Calculated properties

crystal & symmetry & system & method & remark & result & experimental value \\
\hline
Mg2Pb2P3As & C2 & - & DFT (LDA) & doubtful: the gap is so narrow that the bands may be inverted & direction-averaged hole mass m$_{h}$ (harmonic mean) 0.107 m_e & - \\
MnCu$_{2}$TeO$_{6}$ & #146 & - & DFT-PBEsol & - & a 5.186 angstrom; length of lattice vector c 13.44 angstrom; D$_{calc}$ 6.458 g/cm3; ⟨d$_{NN}$⟩ 1.935 angstrom; longest Mn bond length in the first coordination shell 1.961 angstrom & - \\
In2PAs & P-3m1 & - & TPSS & - & electronic density of states near the Fermi level (within about 0.4 eV) 0.372 states/eV per atom & - \\
Nb$_{4}$O$_{5}$ & #137 & (110) plane strained biaxially by -1.6% & DFT (r2SCAN) & - & a 6.650 angstrom; length of lattice vector c 4.734 angstrom; D$_{calc}$ 7.168 g/cm3; ⟨d$_{NN}$⟩ 2.080 angstrom; shortest O–neighbor distance in the first coordination shell 2.064 angstrom; longest O bond length in the first coordination shell 2.191 angstrom & unstrained Nb4O5 (P42/nmc): a = 6.651, c = 4.814 Å (diffraction) \\
Rb2AgAsF6 & Fm-3m & on the lattice of Rb2AgRuF6 & hybrid DFT (HSE06) & - & calculated band gap 3.7 eV & - \\
Pd2AgCu2In & P-6m2 & at 16 GPa & LDA+SOC & - & electronic density of states near the Fermi level (within about 0.2 eV) 0.348 states/eV per atom & - \\
TiMnPdCd & #47 & (010) plane strained biaxially by +0.75% & MS0 & doubtful & electronic density of states near the Fermi level (within about 0.2 eV) 0.685 states/eV per atom; Fermi velocity averaged over the Fermi surface 3.664 10⁵ m/s; spin polarisation in the vicinity of the Fermi level -20.84 %; largest local magnetic moment (spin contribution) 3.315 Bohr magnetons & - \\
AlSe & - & sheet & DFT (r2SCAN) & - & calculated smallest valence-to-conduction band gap at the same k-point 2.997 eV & - \\